Calculated properties

Task: estimate the HISS result for monoclinic GaFeInF6 (C2, #5) (magnetic ordering: 90° spiral).
Answer: computed bandgap 4.87 eV

Experiment gives unstrained MgSiP2 (I-42d) a volume of 20.65 Å³/atom (diffraction).
Task: estimate the HSE06 result for chalcopyrite magnesium silicon phosphide (uniaxial strain ε = -0.5% along [100]).
Answer: volume 20.7 Å3/atom

Measurements on TaNO (P21/c) find an optical gap of 2.4 eV (at an unstated temperature, by diffuse reflectance).
Task: estimate the PBEsol result for beta-TaNO (P2_1/c, #14).
Answer: computed bandgap 1.87 eV

Task: estimate the r²SCAN result for tetragonal RuIrMnTi (P4_2/mmc, #131).
Answer: volume 14.1 Å3/atom

Q: What does PBEsol give for monoclinic iron(III) sulfide (Fe2S3) (C2/m, #12)?
A: The magnetic moment is 0.50 μB/atom.

Task: estimate the HISS result for cubic Pt7Co (Fm-3m, #225) (biaxially strained by -1% in the (001) plane).
Answer: spin polarization ratio near the Fermi energy -30.37 % and maximum site-projected spin moment 2.545 Bohr magnetons

Task: estimate the PBEsol result for rhombohedral Bi2RuKO6 (R3, #146) (remark: doubtful).
Answer: maximum site-projected spin moment 0.858 Bohr magnetons

Q: What does r²SCAN give for CdPb3Se4 (I-42m) (remark: without LO-TO splitting)?
A: The highest optical phonon frequency at Γ is 157 cm^-1.

Task: estimate the r²SCAN+D3(BJ) result for tetragonal CHN (I4mm, #107) (4 GPa).
Answer: volume 9.8 Å3/atom

When RuSb (Pnma) is measured, the volume is 18.15 Å³/atom (diffraction).
Q: What does r²SCAN give for orthorhombic RuSb (Pnma, #62)?
A: The volume is 18.5 Å3/atom.

Task: estimate the GW (G₀W₀@HSE06) result for trigonal GaCuP2Se6 (P-31c, #163).
Answer: computed lowest direct bandgap 1.369 eV

Task: estimate the r²SCAN result for MgIn2P2 (P63/mmc).
Answer: near-Fermi-level density of states (DOS, window half-width ≈ 0.2 eV) 0.036 states/eV per atom, G_VRH 35.17 GPa, VRH-averaged elastic modulus E 89.01 GPa, elastic stiffness constant C11 116.4 GPa, elastic stiffness constant C12 38.40 GPa and elastic stiffness constant C13 31.37 GPa

Q: What does r²SCAN+D3(BJ) give for monoclinic ordered As4Se0.5S2.5 (C2/m, #12)?
A: The As-site bond length averaged over the 6 nearest neighbours is 2.809 angstrom.

Task: estimate the HSE06+D3 result for β-acetonitrile (C2H3N) (Cmc2_1, #36).
Answer: computed bandgap 8.22 eV

Q: What does N12 give for monoclinic ZnSn2PbS4 (P2/m, #10)?
A: The near-Fermi-level density of states (DOS, window half-width ≈ 0.2 eV) is 0.057 states/eV per atom.

Q: What does r²SCAN give for Ru3Co4Ni (Pm)?
A: The magnetic moment is 1.04 μB/atom.

Task: estimate the HSE06 result for rhombohedral Cd6MgSe5Te2 (R3m, #160).
Answer: ΔH_f -0.77 eV per atom

As measured, ZnCu (Pm-3m) has a volume of 12.77 Å³/atom (diffraction).
Q: What does SCAN+rVV10 give for orthorhombic ZnCu (Pmmn, #59)?
A: The volume is 12.3 Å3/atom.

Task: estimate the HSE06+D3 result for triclinic C7H9NO2S (P1, #1).
Answer: computed lowest direct bandgap 5.216 eV

Q: What does PBEsol give for rhombohedral TaSn2LaO6 (R-3, #148)?
A: The hole effective mass (harmonic mean over directions) is 0.666 m_e.

Task: estimate the BEEF-vdW result for tetragonal AgAu (I4_1/amd, #141) (input cell in Fddd, No. 70).
Answer: volume 18.6 Å3/atom

Task: estimate the PET-OMat-S (machine-learned potential) result for tetragonal Cu4Ni5Ru (P4/mmm, #123).
Answer: lowest optical phonon frequency at Γ (imaginary shown as negative) 62.06 cm^-1

Q: What does HSE06 give for orthorhombic Si3N (Cmmm, #65)?
A: The computed bandgap is 0.00 eV.

Task: estimate the MACE-MPA-0 (machine-learned potential) result for tetragonal BiY2O2 (I4/mmm, #139).
Answer: G_VRH 26.59 GPa, VRH-averaged elastic modulus E 70.47 GPa, elastic stiffness constant C11 109.7 GPa, elastic stiffness constant C12 68.91 GPa, elastic stiffness constant C13 36.77 GPa and elastic stiffness constant C33 105.9 GPa